First-principles data

We ran SevenNet-0 (machine-learned potential) on Al2AsP (P3m1) and found that its minimum optical phonon frequency ω_min at the Γ point (imaginary modes negative) is 100.0 cm^-1.

When KYS2 (R-3m, rhombohedral) is calculated with DFT-PBEsol, the Voigt–Reuss–Hill shear modulus is 30.08 GPa, the VRH-averaged elastic modulus E is 74.37 GPa, the C11 is 96.50 GPa, the C12 is 25.85 GPa and the C13 is 25.77 GPa.

We ran DFT-PBE on rock salt cadmium(II) oxide and found that its volume is 13.7 Å^3/atom. Experiment gives it a volume of 12.94 Å³/atom (diffraction).

When TaNbO5 (P2/m, monoclinic) is calculated with DFT-PBEsol, the E_f is -2.72 eV atom⁻¹.

We ran MACE-MPA-0 (machine-learned potential) on Hf3Nb3C4 (P3m1) and found that its volume is 14.3 Å^3/atom.

When K2NaCl3 (P-3m1, trigonal) (+2.4% biaxial strain in the (0001) plane) is calculated with DFT-PBE, the minimum optical phonon frequency ω_min at the Γ point (imaginary modes negative) is 68.80 cm^-1, the average high-frequency dielectric constant is 2.340, the orientationally averaged refractive index in the long-wavelength limit is 1.530 and the extraordinary minus ordinary refractive index is 0.000.

When a sheet of BiGaSe2Te (on the lattice of BiSbSe2Te) is calculated with DFT-PBEsol (remark: doubtful), the ionization energy is 5.92 eV.

We ran PET-OMat-S+D3(BJ) (machine-learned potential) on ordered Mg0.5Zn0.5O (P3m1, trigonal) (+1.6% biaxial strain in the (0001) plane) and found that its minimum optical phonon frequency ω_min at the Γ point (imaginary modes negative) is 134.6 cm^-1.

When ordered MgS0.5Se0.5 (F-43m, cubic) is calculated with PET-OMat-S (machine-learned potential), the relative energy E_rel (reference: P-4m2 ordering) is 2.487 meV atom⁻¹.

We ran DFT-PBEsol on Hf5ZrN6 (P2/m) (+2% biaxial strain in the (001) plane) and found that its theoretical VBM–CBM gap is 0.00 eV.

We ran DFT-PBE on Er6Mn23C (Fm-3m, cubic) and found that its E_f is 0.00 eV atom⁻¹.

We ran DFT-PBEsol on Ba2MnMoO6 (Fm-3m, cubic) (+4.5% biaxial strain in the (001) plane, other dimensions held) and found that its total magnetic moment per atom is 0.47 μB per atom.

When BaSr2Mn3O9 (P63/mmc, hexagonal) is calculated with PBE+U, the E_f is -2.47 eV atom⁻¹.

We ran LAK on CsRbZrF6 (P3m1, trigonal) and found that its theoretical Eg (direct) is 7.704 eV.

When YAH (yttrium orthoaluminate) (+4.5% biaxial strain in the (11-20) plane) is calculated with GW (G0W0 from PBE), the theoretical VBM–CBM gap is 5.03 eV.

When ScCu3In2O6 (C2/m, monoclinic) (-0.75% uniaxial strain along [100]) is calculated with DFT-PBE, the maximum distance from Cu to its first-shell neighbors is 1.849 Å and the average lateral strain is 0.322 %.